DFT results

| Formula | Space group | System | measured | Functional | Result |
|---|---|---|---|---|---|
| Pb$_{2}$STe | R$\bar{3}$m | - | - | DFT (PBEsol) | lattice parameter along the a axis 4.363 Å; cell parameter along the c axis 21.34 Å; ρ 8.130 g cm⁻³; mean NN distance 3.033 Å |
| InAlO$_{3}$ | P6$_{3}$/mmc | at 3 GPa | - | r2SCAN meta-GGA | lattice parameter along the a axis 3.236 Å; cell parameter along the c axis 11.82 Å; ρ 5.882 g cm⁻³; mean NN distance 1.927 Å; average of the 5 shortest interatomic distances from the Al site 1.869 Å |
| BaPdO$_{3}$ | P6$_{3}$mc | - | - | r2SCAN meta-GGA | lattice parameter along the a axis 5.719 Å; cell parameter along the c axis 5.333 Å; ρ 6.415 g cm⁻³; mean NN distance 2.166 Å; shortest distance between palladium and a neighbouring atom 2.011 Å |
| CuGaW$_{2}$O$_{6}$ | R3 | +1.6% (0001) biaxial strain | - | r2SCAN meta-GGA | lattice parameter along the a axis 4.926 Å; cell parameter along the c axis 15.15 Å; ρ 9.339 g cm⁻³; mean NN distance 1.967 Å; shortest W–neighbor distance in the first coordination shell 2.040 Å; longest W bond length in the first coordination shell 2.093 Å |
| CdCN$_{2}$ | C2/m | - | - | r2SCAN meta-GGA | lattice parameter along the a axis 6.159 Å; unit-cell edge length b 3.556 Å; cell parameter along the c axis 5.278 Å; ρ 4.755 g cm⁻³; mean NN distance 1.517 Å; average bond length from Cd to its 6 closest atoms 2.378 Å |
| IrPtSi | F$\bar{4}$3m | - | - | r2SCAN meta-GGA | lattice parameter along the a axis 5.643 Å; ρ 15.35 g cm⁻³; mean NN distance 2.444 Å |
| CoSb3 | Im-3 | at 0.5 GPa | CoSb3 (Im-3) at ambient pressure: a = 9.039 Å; CoSb3 (skutterudite, Im-3) at ambient pressure: density 7.64 g/cm³ (298 K, X-ray density) | r2SCAN meta-GGA | lattice parameter along the a axis 9.040 Å; ρ 7.628 g cm⁻³; mean NN distance 2.523 Å; shortest Sb–neighbor distance in the first coordination shell 2.523 Å; longest Sb bond length in the first coordination shell 2.523 Å; relative volume variation -0.525 % |
| BaCu$_{2}$O$_{2}$ | I4$_{1}$/amd | at 6 GPa | BaCu2O2 (I41/amd) at ambient pressure: a = 5.722, c = 10.064 Å (diffraction) | r2SCAN meta-GGA | lattice parameter along the a axis 5.540 Å; cell parameter along the c axis 10.01 Å; ρ 6.408 g cm⁻³; mean NN distance 1.971 Å; shortest O–neighbor distance in the first coordination shell 1.821 Å; longest O bond length in the first coordination shell 1.821 Å |